1. Cd<sub>2</sub>CaRb<sub>2</sub>Te<sub>4</sub> in C2/m: r2SCAN electron band mass 0.26 mₑ
2. KLu2NbO6 in C2/m: r2SCAN V/N 13 Å³/atom
3. Tl<sub>2</sub>SbBi in I-42d: HSE06 formation energy 0.1 eV atom⁻¹
4. B<sub>4</sub>AsP<sub>3</sub> in Cm: MS-B86bl formation energy -0.4 eV atom⁻¹
5. hexagonal Al<sub>4</sub>SiC<sub>4</sub>, uniaxially strained by +1% along [1-100]: PBEsol V/N 11 Å³/atom; vs measured: unstrained Al4SiC4 (P63mc): volume = 11.20 Å³/atom (298 K, diffraction)
6. TiHfPb<sub>2</sub>O<sub>6</sub> in Imm2, under an applied pressure of 12 GPa: HISS+SOC theoretical band-gap energy 3.4 eV
7. CsLiZrF6 in P312: SevenNet-0 (machine-learned potential) V/N 20 Å³/atom
8. HfSc<sub>2</sub>N<sub>3</sub> in Immm: PET-OMAD-S (machine-learned potential) compression modulus 211 GPa
9. BaSrCa3Te5 in Cm: rev-vdW-DF2 (remark: doubtful: it includes the strain energy of another functional's geometry) formation energy -1.7 eV atom⁻¹
10. Ni<sub>2</sub>ZnCa<sub>2</sub> in Immm, -0.8% equibiaxial strain in (100): HSEsol lowest zone-center optical phonon frequency (negative if imaginary) 113.2 cm⁻¹
11. ZnTiO<sub>3</sub> (zinc metatitanate) in P-1, -1% equibiaxial strain in (001): PBEsol static relative permittivity 15; vs measured: unstrained ZnTiO3 (R-3): static permittivity = 19 (microwave dielectric resonator)
12. BeGeSb2 in I-42d: r2SCAN (remark: without LO-TO splitting) top zone-centre optical mode 496 cm⁻¹
13. Zn<sub>3</sub>Pb<sub>2</sub>Se<sub>3</sub>Te<sub>2</sub> in R3m, in the Cd<sub>2</sub>Zn<sub>3</sub>Se<sub>3</sub>Te<sub>2</sub> lattice: PBEsol theoretical band-gap energy 0.4 eV
14. Sn<sub>2</sub>Cu<sub>2</sub>Pd in P-6m2: PET-MAD-S 1.6 (machine-learned potential) lowest zone-center optical phonon frequency (negative if imaginary) 51.28 cm⁻¹
15. 1T-palladium ditelluride, uniaxially strained by -1% along [11-20]: SevenNet-l3i5 (machine-learned potential) (remark: without LO-TO splitting) top zone-centre optical mode 157 cm⁻¹
16. CuAlTe<sub>2</sub> (copper aluminium ditelluride) in I-42d: PET-MAD-S 1.6 (machine-learned potential) average κ<sub>L</sub> at 300 K 10.65 W/m-K, basal-plane (⊥ c) lattice thermal conductivity at T = 300 K 10.56 W/m-K, κ<sub>ph</sub> ∥ c at 300 K 10.82 W/m-K, average lattice thermal conductivity of the isotopically pure crystal at 300 K 10.89 W/m-K; vs measured: thermal conductivity = 5.6 W/(m K) (300 K, less the electrons' part), thermal conductivity = 0.032 W/(cm K) (chalcopyrite), thermal conductivity = 0.0325 W/(cm K) (chalcopyrite)
17. SnCd<sub>2</sub>LaGe in I4mm: AM05 formation energy -0.4 eV atom⁻¹
18. Pt<sub>2</sub>SSe in P-4m2: PET-OMAD-S (machine-learned potential) V/N 20 Å³/atom
19. Ag<sub>3</sub>Cs<sub>3</sub>P<sub>2</sub> in R-3m: PET-OMat-S (machine-learned potential) compression modulus 18 GPa
20. 4Ha-tantalum(IV) selenide, -1% equibiaxial strain in (0001): rVV10 (remark: without LO-TO splitting) top zone-centre optical mode 257 cm⁻¹
21. MoW<sub>4</sub>Ta<sub>2</sub> in R-3m: rev-vdW-DF2 V/N 16 Å³/atom
22. Sc3PdGa3Ge2 in P-62m: BEEF-vdW formation energy -0.7 eV atom⁻¹
23. AcCsTeSe in R3m, uniaxially strained by -0.5% along [11-20]: MACE-MPA-0 (machine-learned potential) energy relative to the unstrained structure 0.141 meV atom⁻¹, applied uniaxial stress (σ > 0 for tension) -0.207 GPa
24. SiS (silicon(II) sulfide) in Cmc2<sub>1</sub>: rVV10 (remark: without LO-TO splitting) top zone-centre optical mode 568 cm⁻¹
25. IrNd<sub>6</sub>O<sub>12</sub> in R-3: SevenNet-0 (machine-learned potential) stiffness matrix element C44 46.64 GPa, Poisson's ratio (Voigt–Reuss–Hill average) 0.325, longitudinal wave velocity of the polycrystalline aggregate 5.006 km s⁻¹, S-wave velocity of the polycrystalline material 2.552 km s⁻¹, θ<sub>D</sub> from the mean sound velocity 341.6 K
26. Si<sub>4</sub>GeSn<sub>3</sub> in Cmm2, +3% equibiaxial strain in (001): PBEsol density of states within about 0.2 eV of the Fermi energy 0.044 states/eV per atom, energy relative to the unstrained structure 14.41 meV atom⁻¹, direction-averaged in-plane stress σ<sub>ip</sub> (positive for tension) 2.924 GPa
27. Zn2STe in R3m, +2% biaxial strain in the (10-10) plane: r2SCAN lattice parameter c 20.38 angstrom, crystal density 4.912 g/cm^3, mean NN distance 2.430 angstrom, shortest Zn–X distance (X in the first shell) 2.349 angstrom, largest Zn–ligand distance in the first coordination shell 2.675 angstrom, strain perpendicular to the (10-10) plane -1.427 %
28. AlSc<sub>2</sub>Y<sub>2</sub>N<sub>5</sub> in Immm: r2SCAN harmonic mean of the directional hole effective masses 0.397 mₑ
29. NiRhIrZr in Pmmm: PBEsol V/N 14 Å³/atom
30. TiTaSi<sub>2</sub>As<sub>2</sub> in P4mm: optB88-vdW V/N 16 Å³/atom
31. KNaCu2Se2 in P-3m1: PET-OMAD-S+D3(BJ) (machine-learned potential) formation energy -0.6 eV atom⁻¹
32. Sn<sub>2</sub>PbSe<sub>2</sub>Te in P3m1: r2SCAN (remark: doubtful: the gap is so narrow that the bands may be crossed or inverted) theoretical band-gap energy 0.1 eV